DFT results

compound	space group	case	lab value	method	result
hcp hafnium	P6_3/mmc	-	-	PET-MAD-S 1.6 (machine-learned potential)	lowest q = 0 optical phonon frequency ν_opt (minus sign if imaginary) 81.45 1/cm
Cd4Cu	I4/mmm	on the lattice of Au4Cu	-	PET-OMat-S (machine-learned potential)	lowest q = 0 optical phonon frequency ν_opt (minus sign if imaginary) 71.58 1/cm
ScZrPSe	R3m	-	-	DFT (PBEsol)	lowest q = 0 optical phonon frequency ν_opt (minus sign if imaginary) 158.7 1/cm
RbCsZnO2	I4mm	-	-	SevenNet-l3i5 (machine-learned potential)	lowest q = 0 optical phonon frequency ν_opt (minus sign if imaginary) 50.33 1/cm
LuYRu2Si2	P4mm	-	-	DFT (PBEsol)	lowest q = 0 optical phonon frequency ν_opt (minus sign if imaginary) 103.0 1/cm; ab-plane electron-phonon resistivity at room temperature 40.60 uOhm cm; c-axis resistivity due to electron-phonon scattering at room temperature 38.30 uOhm cm; electron-phonon coupling parameter 0.385; electron MFP at room temperature 4.174 nm
Rb6OTe2	Fm-3m	-	-	r2SCAN meta-GGA	lowest q = 0 optical phonon frequency ν_opt (minus sign if imaginary) 29.44 1/cm; one-third of the trace of the high-frequency dielectric tensor 3.855; mean long-wavelength refractive index 1.963; birefringence (ne − no) 0.000
delafossite LaCuO2	-	+1% uniaxial strain along [11-20]	-	WC	lowest q = 0 optical phonon frequency ν_opt (minus sign if imaginary) 118.1 1/cm
magnesium tungsten oxide (MgWO4)	I4_1/a	-	MgWO4 (P2/c): refractive index = 2.2027 (at 633 nm, greatest principal value, prism coupler)	DFT (PBEsol)	lowest q = 0 optical phonon frequency ν_opt (minus sign if imaginary) 83.19 1/cm; one-third of the trace of the high-frequency dielectric tensor 4.366; mean long-wavelength refractive index 2.090; birefringence (ne − no) 0.029